DFT results

When Ga2AlLi3O6 (No. 12) is calculated with revPBE, the bulk elastic modulus is 123 GPa.
When a nanosheet of LaOI (No. 129) (2 layers thick) is calculated with r²SCAN+rVV10, the E_vac − E_VBM is 6.8 eV.
We ran DFT (PBEsol) on the (100) surface of SrCaTi2O6 (I-42m) (8.1 Å film) and found that its electron affinity (EA) is 3.7 eV.
We ran MACE-MPA-0 (machine-learned potential) on the (11-20) facet of VGaC2 (No. 160) (thickness t = 9.8 Å) and found that its surface energy γ is 1.7 J m-2.
We ran PBE+D3(BJ) on a Si_P center in VInP2Br2 (No. 187) (25% Si-doped) and found that its lattice constant a is 3.671 angstrom, its lattice constant c is 11.73 angstrom, its doped-site bond distance d_avg, averaged over the 4 nearest neighbours is 2.464 angstrom and its ΔV/V (per-atom volumes) is -0.052 %.
We ran DFT (PBE) on Cs2ZnBr4 (Pnma) and found that its E_f is -1.6 eV/atom.
We ran DFT (LDA) on a (110)-oriented film of TiSi (about 7 Å thick, with germanium in place of the outermost silicon) and found that its electronic density of states near the Fermi level (within about 0.2 eV) is 0.879 states/eV per atom.
We ran DFT (PBEsol) on the (100) facet of epsilon-InAu3 (thickness t = 9.4 Å) and found that its surface energy γ is 0.9 J m-2.
We ran AM05 on a neutral Al-on-Ga antisite in Li2GaAlGe2 (R3m) (24-atom cell, from the pure elements) (remark: doubtful: it includes the strain energy of another functional's geometry) and found that its defect formation energy is 0.0 eV.
When a (110)-oriented film of Al2Pt (about 8 Å thick, with indium in place of the outermost aluminum) is calculated with DFT (r2SCAN), the work function Φ is 4.4 eV.
We ran DFT (PBEsol) on a neutral V_C center (site 1 of 2) in 4H-GeC (32-atom simulation cell, -2% equibiaxial strain parallel to (0001)) and found that its computed E_LUMO − E_HOMO is 0.000 eV.
We ran DFT (PBEsol) on the (11-20) facet of VSc2 (No. 187) (thickness t = 4.7 Å) and found that its average nearest-neighbor distance ⟨dNN⟩ is 2.635 angstrom, its slab thickness between the outermost nuclei is 2.843 angstrom and its minimum nearest-neighbour distance is 2.574 angstrom.
We ran DFT (PBEsol) on a neutral V_N center (next to 2 Hf, 2 Ti and 2 Zr) in ordered Hf0.25Zr0.5Ti0.25N (No. 139) (32-atom host supercell) and found that its electronic density of states near the Fermi level (within about 0.4 eV) is 0.382 states/eV per atom.
Measurements on NaBr (Fm-3m) find a volume of 26.64 Å³/atom (diffraction). When rock-salt NaBr (Fm-3m) is calculated with PET-OMAD-S+D3(BJ) (machine-learned potential), the V/N is 25 Å³/atom.
When a neutral Ca vacancy (next to 6 Te) in Ca4Te3Se (Pm-3m) (32-atom cell, from the pure elements) is calculated with revPBE (remark: doubtful: it includes the strain energy of another functional's geometry), the defect formation energy is 5.0 eV.
We ran DFT (r2SCAN) on the (111) facet of In (No. 229) (thickness t = 5.5 Å) (remark: doubtful) and found that its electronic density of states near the Fermi level (within about 0.2 eV) is 0.496 states/eV per atom.